Calculated properties

DFT-HSE06 run on Y2OSe2, 2D form finished: calculated smallest valence-to-conduction band gap at the same k-point = 0.940 eV
BLYP run on BaAl2SnO6 [R3] finished: calculated band gap = 1.8 eV
PET-OMat-S (machine-learned potential) run on fluorite-type cobalt disilicide, P = 12 GPa (remark: without LO-TO splitting) finished: highest Γ-point phonon frequency = 367 cm⁻¹
RPBE run on lead titanate (PbTiO3) [Amm2, no. 38], in the BaTiO3 lattice (remark: doubtful) finished: electron effective mass = 1.22 m_e
DFT-PBE run on ordered Ta0.25Nb0.75As0.5Sb0.5 [Cm, no. 8] finished: DOS near EF (about ±0.2 eV) = 0.252 states/eV per atom
DFT-PBE run on ScAl3O6 [R3, no. 146] finished: electron effective mass = 2.61 m_e
PBE+D3(BJ) run on ReSTe [P-6m2, no. 187] finished: atomic volume = 20 Å3/atom [experimental value: ReSTe (F-43m): volume = 21.11 Å³/atom (296 K, diffraction)]
vdW-DF-cx run on β-brass (CuZn) [Pm-3m], -2.4% biaxial strain in the (110) plane finished: DOS near EF (about ±0.2 eV) = 0.234 states/eV per atom, ⟨vF⟩ = 13.26 10⁵ m/s, strain-induced change in total energy = 14.52 meV per atom, average in-plane stress (σxx + σyy)/2 (tensile > 0) = -8.086 GPa
BLYP run on hexagonal close-packed lanthanum, +1.2% axial strain in the [11-20] direction finished: atomic volume = 41 Å3/atom [experimental value: unstrained La (Fm-3m): volume = 37.03 Å³/atom (diffraction)]
DFT (LDA) run on ordered Sc2Hf0.5Zr0.5SiO7 [Cm, no. 8] finished: average of the 6 shortest interatomic distances from the Sc site = 2.123 Å
MACE-MPA-0 (machine-learned potential) run on SrPbZr2O6 [I-42m, no. 121] (remark: without LO-TO splitting) finished: highest Γ-point phonon frequency = 758 cm⁻¹
DFT (LDA) run on BaO [P4/nmm], on the lattice of PbO (remark: without LO-TO splitting) finished: highest Γ-point phonon frequency = 470 cm⁻¹ [experimental value: unstrained BaO (Fm-3m): highest zone-centre phonon = 146 cm⁻¹ (infrared TO mode)]
HSE06@PBE run on BiAlO3 [R3m] finished: calculated smallest valence-to-conduction band gap at the same k-point = 4.016 eV
DFT-PBEsol run on CuCrOS [Pm], +1.2% shear strain between [010] and [100] finished: net spin moment = 0.0 μB/atom
DFT-PBE run on shandite Co3Sn2S2, FM ordering finished: lattice parameter along the a axis = 5.386 Å, unit cell dimension c = 13.18 Å, mass density = 7.199 g cm⁻³, ⟨dNN⟩ = 2.312 Å [experimental value: Co3Sn2S2 (rhombohedral, R-3m): density = 7.29 g/cm³ (123 K, calculated from X-ray cell); Co3Sn2S2 (shandite, R-3m): a = 5.375 Å (X-ray diffraction)]
PBE+D3 run on bct tin [I4/mmm, no. 139] finished: elastic stiffness c13 = 46.46 GPa, elastic stiffness c33 = 46.61 GPa, elastic stiffness c44 = 20.94 GPa, VRH Poisson's ratio = 0.419, aggregate compressional wave velocity VP = 2.871 km/s, S-wave velocity of the polycrystalline material = 1.072 km/s [experimental value: Sn (I41/amd): longitudinal speed of sound = 3.3 km/s (isotropic), transverse speed of sound = 1.67 km/s (293 K, isotropic solid); Sn (beta (white tin), I41/amd): Poisson's ratio = 0.33]
PET-OMAD-S (machine-learned potential) run on 2H-germanium carbide, P = 3 GPa finished: atomic volume = 12 Å3/atom
PET-OMat-S (machine-learned potential) run on BiAlPAs [P3m1, no. 156] finished: ΔEf = -0.1 eV/atom
DFT-PBEsol run on LaGaO3 [Pm-3m] finished: calculated smallest valence-to-conduction band gap at the same k-point = 3.531 eV [experimental value: LaGaO3 (Pnma): band gap = 4.4 eV]
DFT-PBEsol run on HfZrN2 [P4/mmm] finished: DOS near EF (about ±0.4 eV) = 0.310 states/eV per atom
DFT-PBE run on Pd [Fm-3m] finished: atomic volume = 15 Å3/atom [experimental value: volume = 14.75 Å³/atom (diffraction)]
DFT-PBE run on ordered BaNb0.5Ta0.5O3 [P4/mmm, no. 123] finished: DOS near EF (about ±0.2 eV) = 0.248 states/eV per atom
rev-vdW-DF2 run on In2PSb [R-3m] finished: DOS near EF (about ±0.2 eV) = 0.498 states/eV per atom, ⟨vF⟩ = 7.778 10⁵ m/s
DFT-PBEsol run on VNbO4 [P21], +1% uniaxial strain along [100] finished: net spin moment = 0.3 μB/atom